With DFT-r2SCAN, we obtain for kesterite-type Cu2GeSe4Zn a computed energy gap of 0.29 eV. Measurements on it find a band gap of 1.38 eV (powder, diffuse reflectance). With DFT-r2SCAN, we obtain for Sn3Se4Te2 in P-3m1 (-2% biaxial strain in the (0001) plane) a computed energy gap of 0.00 eV. Calculations on CdMnSe2 in Cm (+2.25% uniaxial strain along [001], other dimensions held) with PBE0 yield a computed energy gap of 2.79 eV. Calculations on HfSe2SnTe2 in C2 (-0.75% uniaxial strain along [100]) with DFT-PBE yield a computed energy gap of 0.43 eV. Calculations on HILa2Se2 in Pmm2 with DFT-PBEsol (remark: doubtful: the gap is so narrow that the bands may be crossed or inverted) yield a computed energy gap of 0.10 eV. Calculations on Ni3PtSi4 in Pm (at 5 GPa) with DFT-PBEsol yield a computed energy gap of 0.00 eV. Calculations on zinc-blende NTa with DFT (LDA) yield a computed energy gap of 0.00 eV. In experiments on NTa (ε, hexagonal B35), the band gap is 0 eV (a metal, no gap). Calculations on sinoite (N2OSi2) with PBE+D3(BJ) yield a computed energy gap of 5.05 eV. Calculations on SnPS3 in Pc with DFT-HSE06 yield a computed energy gap of 2.61 eV. With DFT (LDA), we obtain for CdO10Sn4Zn in Amm2 (+2% biaxial strain in the (010) plane) a computed energy gap of 0.78 eV. With r2SCAN0, we obtain for cubic SrSnO3 in Pm-3m a computed energy gap of 4.45 eV. In the lab, SrSnO3 (Pnma) shows a band gap of 4.16 eV. With DFT-HSE06, we obtain for GaLiO2 in P63/mmc a computed energy gap of 4.51 eV. Experimentally, GaLiO2 (Pna21) has a band gap of 5.2 eV. With DFT-HSE06, we obtain for wurtzite CdSe in P63mc a computed energy gap of 1.19 eV. In experiments on it, the band gap is 1.7 eV (bulk). Calculations on Ruddlesden-Popper Sr2HfO4 in I4/mmm (-0.8% biaxial strain in the (100) plane) with HSE06@PBE yield a computed energy gap of 5.43 eV. Calculations on MgO2Zn in Pmn21 (+3% uniaxial strain along [010]) with HSE06@PBE yield a computed energy gap of 3.42 eV. Measurements on Mg0.5Zn0.5O (alloy) find a band gap of 4.5 eV (film). With DFT-PBEsol, we obtain for MoO12W3 in I4mm (+0.8% uniaxial strain along [001]) a computed energy gap of 0.34 eV.